Calculated properties

[SevenNet-l3i5 (machine-learned potential)] layered hexagonal AlN, -1.5% biaxial strain parallel to (10-10): energy relative to the unstrained structure = 3.830 meV per atom, mean biaxial stress (tension positive) = -4.223 GPa
[DFT (PBE)] Zr3CN2 [P-3m1], -2% biaxial strain parallel to (0001): DOS within ~0.2 eV of EF = 0.287 states/eV per atom
[DFT (PBEsol)] Hf2Zr3CN4 [R-3m]: E_f = -1.81 eV atom⁻¹
[r2SCAN meta-GGA] BaAl2TiO6 [P4/mmm], with the lattice vectors of BaAl2HfO6: me* = 1.06 m_e
[MACE-MPA-0 (machine-learned potential)] In3GaP4 [P-43m] (remark: without LO-TO splitting): maximum zone-center phonon frequency (no LO-TO splitting) = 320 cm⁻¹
[MACE-MPA-0+D3(BJ) (machine-learned potential)] Hf2SiGeO8 [I-4] (remark: without LO-TO splitting): maximum zone-center phonon frequency (no LO-TO splitting) = 820 cm⁻¹
[WC] HgMnTe2 [P-3m1]: DOS within ~0.2 eV of EF = 0.493 states/eV per atom, ⟨vF⟩ = 3.666 10⁵ m/s, spin polarisation of the electronic states near the Fermi level = -24.75 %, maximum atom-resolved spin moment = 2.590 μB
[SevenNet-l3i5 (machine-learned potential)] InGaAl2O6 [R3]: lowest zone-center optical phonon frequency (negative if imaginary) = 158.4 cm⁻¹
[optB88-vdW] TiPdSi2 [P2_1/m]: DOS within ~0.2 eV of EF = 0.357 states/eV per atom
[DFT (PBEsol)] GaSb: GH = 30.22 GPa, aggregate Young's modulus Y (VRH) = 75.21 GPa, single-crystal elastic constant C11 = 77.33 GPa, single-crystal elastic constant C12 = 34.81 GPa, single-crystal elastic constant C44 = 38.26 GPa, Poisson's ratio (Hill) = 0.244 [lab value: shear modulus = 35.4 GPa (zincblende, isotropic polycrystal average), Young's modulus = 88 GPa (zincblende, isotropic polycrystal average), C11 = 88.87 GPa (single crystal, 293 K, ultrasonic), C12 = 40.4 GPa (ZnS type, single crystal, adiabatic), C44 = 43.16 GPa (298 K, ultrasonic wave velocities), Poisson's ratio = 0.3 (sphalerite)]
[DFT (PBE)] FeCr2S2Se2 [C2/m], +1.6% equibiaxial strain in (001), other strain components zero: average nearest-neighbor distance ⟨dNN⟩ = 2.462 Å, shortest Se–neighbor distance in the first coordination shell = 2.489 Å, longest center-to-vertex distance in the Se coordination polyhedron = 2.546 Å
[SevenNet-l3i5 (machine-learned potential)] BaCaTi2O6 [Amm2]: volume = 12.7 Å^3/atom